{"formula": "C49-Si2Ti", "xc": "GGA-PBEsol", "formation energy [eV/atom]": -0.67, "measured": "Si2Ti (orthorhombic, Fddd): formation enthalpy = -42.9 kcal/mol"}
{"formula": "Ti2AlN", "sg": "P63/mmc", "xc": "r²SCAN", "surface energy of the lowest termination of the easiest face at the N-rich limit [J/m²]": 1.87, "work function of the lowest termination of the easiest face at the N-rich limit [eV]": 3.95}
{"formula": "In2SeTe2", "sg": "R-3m", "xc": "r²SCAN+rVV10", "exfoliation energy [meV/Å²]": 18.8, "depth of a free layer's highest filled level below the vacuum's [eV]": 5.562, "net moment of a free layer [μB per nm²]": 0, "calculated excess of a free layer's band gap over the crystal's [eV]": 0.00, "step in the vacuum level across a free layer [eV]": 0.00}
{"formula": "alpha-Ga2O3", "sg": "R-3c", "xc": "HSE", "calculated least direct gap [eV]": 4.95, "measured": "smallest direct gap = 5.3 eV (α (corundum))"}
{"formula": "Ag2GeO6Te", "sg": "R3", "xc": "HSE", "volume [Å³/atom]": 13.0}
{"formula": "Fe5Ir4", "sg": "I4/mmm", "case": "single copper impurity atom", "xc": "r²SCAN", "heat of solution of Cu [eV]": 0.03, "heat of solution of Cu at saturation [eV]": 0.03, "change of volume by one atom of Cu [Å³]": -0.5, "excess of the heat at saturation over that from the element [eV]": 0.00}
{"formula": "ZrTa2C2", "sg": "Immm", "case": "(001) surface", "xc": "r²SCAN+rVV10", "work function [eV]": 2.67}
{"formula": "Ca4As2S", "sg": "I-42d", "case": "(100) surface", "xc": "HSE06, as a correction to r²SCAN+rVV10", "ionisation energy by HSE06 at the most stable face [eV]": 3.77, "electron affinity by HSE06 [eV]": 1.38}
{"formula": "Ca2O4Pb", "sg": "Pbam", "xc": "r²SCAN", "electronic permittivity by r2SCAN": 4.28}
{"formula": "Sb3ScTe6", "sg": "R-3m", "case": "substitutional carbon impurity at the tellurium site", "xc": "r²SCAN+rVV10, against HSE06's band edges", "defect's deepest level, from the nearer band edge [eV]": 0.27, "peak of the defect's emission [eV]": 0.57, "defect's classical barrier to capture [eV]": 0.61}
{"formula": "Ga2MgPt2", "sg": "P-3m1", "xc": "r²SCAN", "magnetic moment [μB/atom]": 0.00}
{"formula": "Zr4NbC5", "sg": "I4/mmm", "xc": "r²SCAN", "volume [Å³/atom]": 12.7}
{"formula": "CO32Si7Zn16", "sg": "Cm", "case": "(22-1) surface plane", "xc": "r²SCAN", "surface energy [J/m2]": 0.88}
{"formula": "La3Ni", "sg": "Pnma", "case": "(010) surface", "xc": "r²SCAN", "work function [eV]": 2.70}
{"formula": "Cd3Te2Se", "sg": "I-4m2", "xc": "r²SCAN+rVV10", "volume [Å³/atom]": 32.4}
{"formula": "Mg2O4Si", "sg": "Cmc2_1", "xc": "r²SCAN", "volume [Å³/atom]": 8.7, "measured": "Mg2O4Si (Pnma): volume = 10.34 Å³/atom (296 K, diffraction)"}